DFT results

Within PBEsol, Cs2PdI6 (space group Fm-3m) (remark: doubtful: the result may have an error that comes from the set-up or the analysis) is found to have a Young's modulus (Voigt–Reuss–Hill average) of 8.55 GPa and a Poisson's ratio (Hill) of 0.361.

rhombohedral barium titanium oxide (-0.8% axial strain in the [0001] direction) was studied in PBE (remark: doubtful), where its mh* (harmonic average over directions) equals 1.488 mₑ.

fluorite-type silicon(IV) oxide was studied in PET-MAD-S 1.6 (machine-learned potential), where its volume per atom equals 7.8 Å³ per atom. When SiO2 (P3121) is measured, the volume is 12.58 Å³/atom (diffraction).

GeSi5N8 (space group I-4) (under biaxial strain of +0.8% in the (001) plane) was studied in LDA, where its me* equals 0.63 mₑ.